DFT results

* H2Sr (110) surface in Fm-3m, cubic, 8.3 Å thick film: HSE calculated lowest direct bandgap 2.607 eV
* InN2Sc (010) surface in Cm, monoclinic, 5.3 Å thick film: GGA-PBEsol calculated lowest direct bandgap 1.134 eV
* Bi2Sb2Se3Te3 in Cm, monoclinic, sheet, 1 monolayer: vdW-DF-C09 calculated lowest direct bandgap 1.231 eV
* M-NbO4Y: HSE06@PBE calculated lowest direct bandgap 5.754 eV [measured: band gap = 4.1 eV (powder, absorption edge and luminescence excitation)]
* CdMgTe2 (11-20) surface in R3m, rhombohedral, 7.0 Å thick film: HSE calculated lowest direct bandgap 2.624 eV
* CdZnSe2 in P3m1, (11-20) surface, 4.2 Å film: HSE06@PBE calculated lowest direct bandgap 3.219 eV [measured: bulk CdZnSe2 (alloy, F-43m): band gap = 2.1 eV (experimental value quoted from Adachi's 2009 compilation)]
* Ge2N2O in Cmc2_1, orthorhombic: HSE06@PBE calculated lowest direct bandgap 4.096 eV
* As3Ga2In (100) surface in Imm2, orthorhombic, 6.1 Å thick film: GGA-PBE calculated lowest direct bandgap 0.920 eV
* hexagonal La2O3 (0001) surface, 12.1 Å thick film: PW91 calculated lowest direct bandgap 4.116 eV [measured: La2O3 (C-form, Ia-3): optical gap = 5.6 eV (film, onset of strong absorption, UV absorption edge)]
* K2NiF4-type Ba2S4Zr (100) surface, 7.4 Å thick film: GGA-PBEsol calculated lowest direct bandgap 1.072 eV
* In4Se3S in Cm, sheet, 2 layers: HSE06@PBE calculated lowest direct bandgap 1.779 eV
* In2Sb2SeTe5 in Cm, monoclinic: HSE06@PBE calculated lowest direct bandgap 0.856 eV
* zinc-blende CHf (110) surface, 3.6 Å thick film: revTPSS calculated lowest direct bandgap 0.864 eV
* SSeSn (110) surface in Imma, orthorhombic, 8.0 Å thick film: LAK calculated lowest direct bandgap 1.199 eV
* GaAlSb2 in R3m: GGA-PBE calculated lowest direct bandgap 0.207 eV
* Mg2O8Pt3 (0001) surface in R-3m, rhombohedral, 9.7 Å thick film: GGA-PBEsol calculated lowest direct bandgap 1.710 eV
* O4TiZr in P2_1, monoclinic: r²SCAN calculated lowest direct bandgap 3.009 eV [measured: O4TiZr (alloy, Pbcn): band gap = 3.65 eV (diffuse reflectance at room temperature)]
* BLiO2 (110) surface in I-42d, tetragonal, 6.0 Å thick film: HSE06@PBE calculated lowest direct bandgap 7.267 eV [measured: bulk BLiO2 (P21/c): optical gap = 7.56 eV (vacuum-UV transmission cutoff)]
* molybdomenite (O3PbSe), (001) face, 19.2 Å thick film: HSE06@PBE calculated lowest direct bandgap 4.189 eV [measured: bulk O3PbSe (P21/m): band gap = 3.17 eV]
* GeHfO4 (100) surface in Cmmm, orthorhombic, 9.8 Å thick film: GGA-PBE calculated lowest direct bandgap 0.607 eV
* tetragonal YOF in P4/nmm, (100) surface, 5.7 Å film: HSE06@PBE calculated lowest direct bandgap 5.348 eV [measured: bulk YOF (R-3m): band gap = 7.2 eV (powder)]
* BiSbSeTe2 in R3m, sheet, 2 layers: HSE06@PBE calculated lowest direct bandgap 0.728 eV
* AlGaPSb (11-20) surface in R3m, rhombohedral, 4.1 Å thick film: GGA-PBE calculated lowest direct bandgap 1.665 eV
* MoSe4W in Pmmn, orthorhombic, sheet, 4-layer slab: BLYP calculated lowest direct bandgap 1.193 eV [measured: bulk MoSe4W (alloy, P63/mmc): smallest direct gap = 1.56 eV (optical absorption at room temperature)]
* PtS2Se2Sn in Pm, monoclinic: HSE06@PBE calculated lowest direct bandgap 1.037 eV
* layered hexagonal AlN (10-10) surface in P6_3/mmc, hexagonal, 8.6 Å thick film: PBE0@PBE calculated lowest direct bandgap 3.773 eV [measured: AlN (F-43m): smallest direct gap = 5.93 eV (film, spectroscopic ellipsometry)]
* S3SeW2 in Pm, monoclinic, sheet, 1 monolayer: rev-vdW-DF2 calculated lowest direct bandgap 1.821 eV
* Cl3CsMg in P6_3/mmc, hexagonal: GGA-PBEsol calculated lowest direct bandgap 5.224 eV [measured: band gap = 8.5 eV]
* Mg2CdZnO4 in P3m1: HSE calculated lowest direct bandgap 2.443 eV
* 4H-SZn (11-20) surface, 3.8 Å thick film: PBE0 calculated lowest direct bandgap 4.878 eV [measured: bulk SZn (4H, P63mc): band gap = 3.85 eV]
* AsIn3PSb (010) surface in Cm, monoclinic, 4.4 Å thick film: HSE calculated lowest direct bandgap 2.248 eV
* HfO4Ti (100) surface in P2_1, monoclinic, 14.8 Å thick film: HSE calculated lowest direct bandgap 3.817 eV